We ran PBE+D3(BJ) on orthorhombic Al2Se2ClBr (Pmm2) (+1.2% biaxial strain in the (001) plane) and found that its lattice constant a is 3.572 angstrom, its b is 5.234 angstrom, its cell length c is 7.357 angstrom, its theoretical density is 3.951 g/cc, its mean NN distance is 2.471 angstrom and its shortest Al–X distance (X in the first shell) is 2.398 angstrom.

We ran PBE on tetragonal Ti5Te4 (I4/m) (at 8 GPa) and found that its lattice constant a is 9.923 angstrom, its cell length c is 3.593 angstrom, its theoretical density is 7.038 g/cc, its mean NN distance is 2.731 angstrom, its shortest Ti–X distance (X in the first shell) is 2.712 angstrom and its d_max from Ti to its first coordination shell is 2.892 angstrom. When Ti5Te4 (tetragonal, I4/m) at ambient pressure is measured, a = 10.164, c = 3.772 Å.

We ran PBE+U on monoclinic Ba3SrCrO6 (C2/c) and found that its lattice constant a is 10.07 angstrom, its b is 10.26 angstrom, its cell length c is 7.186 angstrom and its conventional-cell β is 91.80 degrees.

When K4CuAlF8 (C2/m) (-3% biaxial strain in the (001) plane) is calculated with PBEsol, the lattice constant a is 13.59 angstrom, the b is 3.710 angstrom, the cell length c is 8.782 angstrom, the theoretical density is 3.137 g/cc, the mean NN distance is 2.093 angstrom and the shortest K–X distance (X in the first shell) is 2.429 angstrom.

We ran PBE on SnSi4C5 (Cm) and found that its lattice constant a is 10.59 angstrom, its b is 3.186 angstrom, its cell length c is 7.831 angstrom, its theoretical density is 4.203 g/cc, its mean NN distance is 1.915 angstrom and its conventional-cell β is 119.4 degrees.

When tetragonal BaSrScNbO6 (P4/nmm) (-1.2% uniaxial strain along [110]) is calculated with PBE, the lattice constant a is 5.789 angstrom, the cell length c is 8.322 angstrom, the theoretical density is 5.463 g/cc, the mean NN distance is 2.161 angstrom, the shortest Ba–X distance (X in the first shell) is 2.828 angstrom and the d_max from Ba to its first coordination shell is 3.011 angstrom.

We ran PBE on cubic Mn6Rh7Ga16 (Fm-3m) and found that its lattice constant a is 12.15 angstrom.

We ran PBE on PdNi3Ge4 (Pm) (at 6 GPa) and found that its lattice constant a is 5.444 angstrom, its b is 3.472 angstrom, its cell length c is 5.880 angstrom, its theoretical density is 8.561 g/cc, its mean NN distance is 2.372 angstrom and its shortest Ni–X distance (X in the first shell) is 2.307 angstrom.

We ran PBE on orthorhombic Ta3Mn2Ga6 (Pmmn) and found that its lattice constant a is 5.222 angstrom, its b is 8.509 angstrom and its cell length c is 7.616 angstrom.

When orthorhombic SrCo4CrO7 (Cmc21) is calculated with PBE+U, the lattice constant a is 6.174 angstrom, the b is 10.42 angstrom and the cell length c is 9.949 angstrom.

We ran PBEsol on a sheet of TiPS3 and found that its lattice constant a is 5.855 angstrom, its mean NN distance is 2.144 angstrom and its thickness excluding van der Waals radii is 3.133 angstrom.

When BaAlGe (P-6m2) is calculated with PBE, the lattice constant a is 4.383 angstrom, the cell length c is 5.170 angstrom, the theoretical density is 4.574 g/cc, the mean NN distance is 2.893 angstrom, the shortest Al–X distance (X in the first shell) is 2.531 angstrom and the d_max from Al to its first coordination shell is 2.531 angstrom. Experiment gives it a = 4.351, c = 5.14 Å (experimental lattice constant quoted from Evans et al.).

When MnFePtPd (Cmmm) (+2% biaxial strain in the (001) plane) is calculated with PBEsol, the lattice constant a is 7.803 angstrom, the b is 10.78 angstrom, the cell length c is 2.694 angstrom, the theoretical density is 12.08 g/cc, the mean NN distance is 2.641 angstrom and the shortest Mn–X distance (X in the first shell) is 2.682 angstrom.

When epsilon-Ag2V4O11 (C2/m) (+1.5% uniaxial strain along [001]) is calculated with PBE, the lattice constant a is 15.62 angstrom, the b is 3.543 angstrom, the cell length c is 9.717 angstrom, the theoretical density is 4.620 g/cc, the mean NN distance is 1.795 angstrom and the shortest Ag–X distance (X in the first shell) is 2.330 angstrom. As measured, Ag2V4O11 (C2/m) has a = 15.48, b = 3.582, c = 9.537 Å (on the paper's own axes).

When ZrOs2 (P63/mmc) is calculated with r²SCAN, the lattice constant a is 5.199 angstrom, the cell length c is 8.582 angstrom, the theoretical density is 15.59 g/cc, the mean NN distance is 2.708 angstrom, the shortest Os–X distance (X in the first shell) is 2.508 angstrom and the d_max from Os to its first coordination shell is 3.083 angstrom. In experiments on it, a = 5.19, c = 8.53 Å (C14).

We ran PBE+U on trigonal Li6Ti2VF18 (P-3) and found that its lattice constant a is 8.741 angstrom and its cell length c is 4.541 angstrom.

We ran PBEsol on FePtPdNi (Pmmm) (-1.5% biaxial strain in the (010) plane) and found that its lattice constant a is 3.565 angstrom, its b is 3.851 angstrom, its cell length c is 3.750 angstrom, its theoretical density is 13.42 g/cc, its mean NN distance is 2.587 angstrom and its shortest Pt–X distance (X in the first shell) is 2.587 angstrom.

We ran PBE on tetragonal Er2Fe2Sn (P4/mbm) and found that its lattice constant a is 7.019 angstrom and its cell length c is 4.102 angstrom.

When monoclinic LiAgFeTe2 (C2/m) (at 1.5 GPa) is calculated with PBEsol (remark: not the ground state), the lattice constant a is 7.569 angstrom, the b is 7.491 angstrom, the cell length c is 5.296 angstrom, the theoretical density is 5.842 g/cc, the mean NN distance is 2.657 angstrom and the shortest Li–X distance (X in the first shell) is 2.662 angstrom.

We ran PBE on trigonal SnSi5C4Ge2 (P3m1) (-1% uniaxial strain along [1-100]) and found that its lattice constant a is 3.374 angstrom, its cell length c is 17.54 angstrom, its theoretical density is 4.325 g/cc, its mean NN distance is 1.988 angstrom, its shortest Sn–X distance (X in the first shell) is 2.124 angstrom and its d_max from Sn to its first coordination shell is 2.126 angstrom.

When monoclinic Sn2ZnO3 (C2/m) is calculated with r²SCAN, the lattice constant a is 9.496 angstrom, the b is 5.387 angstrom, the cell length c is 8.211 angstrom, the theoretical density is 5.984 g/cc, the mean NN distance is 2.106 angstrom and the conventional-cell β is 112.0 degrees.

When monoclinic VPtNi (C2/c) (-1.2% biaxial strain in the (001) plane) is calculated with PBEsol, the lattice constant a is 4.455 angstrom, the b is 7.785 angstrom, the cell length c is 4.583 angstrom, the theoretical density is 13.55 g/cc, the mean NN distance is 2.553 angstrom and the shortest Pt–X distance (X in the first shell) is 2.548 angstrom.

We ran PBE on rhombohedral Hf3Zr2N5 (R-3m) (+3% uniaxial strain along [010]) and found that its lattice constant a is 3.233 angstrom, its cell length c is 39.14 angstrom, its theoretical density is 10.89 g/cc, its mean NN distance is 2.258 angstrom, its shortest Hf–X distance (X in the first shell) is 2.241 angstrom and its d_max from Hf to its first coordination shell is 2.298 angstrom.

We ran PBE on orthorhombic ScVBC (Pmmn) and found that its lattice constant a is 3.359 angstrom, its b is 9.432 angstrom and its cell length c is 5.782 angstrom.

When a 2D sheet of copper(I) sulfate is calculated with PBE (remark: doubtful), the lattice constant a is 4.720 angstrom.

When monoclinic MoVSn2Se8 (Pm) is calculated with rev-vdW-DF2, the lattice constant a is 8.827 angstrom, the b is 3.544 angstrom, the cell length c is 8.938 angstrom, the theoretical density is 6.038 g/cc, the mean NN distance is 2.593 angstrom and the conventional-cell β is 91.84 degrees.

When CoNiGeSi (P21) (-1% biaxial strain in the (100) plane) is calculated with PBE, the lattice constant a is 4.613 angstrom, the b is 4.543 angstrom, the cell length c is 4.539 angstrom, the theoretical density is 7.625 g/cc, the mean NN distance is 2.356 angstrom and the shortest Ge–X distance (X in the first shell) is 2.413 angstrom.

We ran PBEsol on rhombohedral LaSb5O12 (R-3m) (+0.5% biaxial strain in the (0001) plane) and found that its lattice constant a is 7.345 angstrom, its cell length c is 16.41 angstrom, its theoretical density is 6.106 g/cc, its mean NN distance is 2.029 angstrom, its shortest O–X distance (X in the first shell) is 1.988 angstrom and its d_max from O to its first coordination shell is 1.995 angstrom. In the lab, unstrained LaSb5O12 (R-3m) shows a = 7.271, c = 16.467 Å (single crystal, 295 K, single-crystal XRD).

When Cd4Hg4Te7Se (P3m1) is calculated with PBEsol, the lattice constant a is 9.126 angstrom, the cell length c is 7.476 angstrom, the theoretical density is 6.850 g/cc and the mean NN distance is 2.765 angstrom.

We ran PBE on orthorhombic BaNiGe (Pnma) and found that its lattice constant a is 5.990 angstrom, its b is 4.225 angstrom and its cell length c is 12.02 angstrom. Experiment gives it a = 5.969, b = 4.195, c = 11.993 Å (orthorhombic anti-SnFCl type, 300 K, Pnma setting, X-ray diffraction, on the paper's own axes).

We ran rev-vdW-DF2 on monoclinic SnGe3SSe3 (Pm) and found that its lattice constant a is 4.426 angstrom, its b is 3.902 angstrom, its cell length c is 11.01 angstrom, its theoretical density is 5.289 g/cc, its mean NN distance is 2.562 angstrom and its conventional-cell β is 90.10 degrees.

We ran rev-vdW-DF2 on laitakarite (Bi4Se3) and found that its lattice constant a is 4.302 angstrom, its cell length c is 40.19 angstrom, its theoretical density is 8.296 g/cc and its mean NN distance is 2.978 angstrom. In experiments on Bi4Se3 (R-3m), a = 4.27, c = 39.9 Å (single crystal).